PbSeS in Ima2 by DFT-LDA => volume 23.9 Å³ per atom
BaTiF6 in R-3m, -1.2% uniaxial strain along [11-20] by r2SCAN meta-GGA => volume 14.2 Å³ per atom
TaW2Ti in C2/m by DFT (PBEsol) => volume 16.1 Å³ per atom
LaYO2H2 in P-4m2, periodic 1/1 multilayer by HSE12 => volume 13.5 Å³ per atom
Y3ScO6 in R-3, +2% axial strain in the [11-20] direction by MACE-MPA-0 (machine-learned potential) => volume 14.6 Å³ per atom
KZnP in P63/mmc by DFT (PBEsol) => volume 23.5 Å³ per atom; vs lab value: volume = 24.48 Å³/atom (diffraction)
Sn2BiNbO6 in R3 by rVV10 => volume 17.8 Å³ per atom
WPt2Ni in Pmmm by DFT (PBEsol) => volume 14.0 Å³ per atom
Mg2Y in P6/mmm by MACE-MPA-0 (machine-learned potential) => volume 26.6 Å³ per atom; vs lab value: Mg2Y (P63/mmc): volume = 25.65 Å³/atom (diffraction)
Mg4SiSn in P4/mmm by rVV10 => volume 24.0 Å³ per atom
Sr2PdIn3 in Cm by r²SCAN+SOC => volume 27.7 Å³ per atom
Cs2ScAlTe4 in C2 by r²SCAN+D3(BJ)-ATM => volume 42.3 Å³ per atom
Sr3Mg2Cu2As4 in P-3m1 by PBE0 => volume 23.5 Å³ per atom
NiSn in P6_3/mmc by DFT (PBEsol) => volume 16.8 Å³ per atom; vs lab value: volume = 18.18 Å³/atom (diffraction)
CaSc2ZrO6 in R3, P = 7.5 GPa by r2SCAN meta-GGA => volume 12.0 Å³ per atom
Cs2MnI5Br in I4mm by DFT (PBEsol) => volume 38.1 Å³ per atom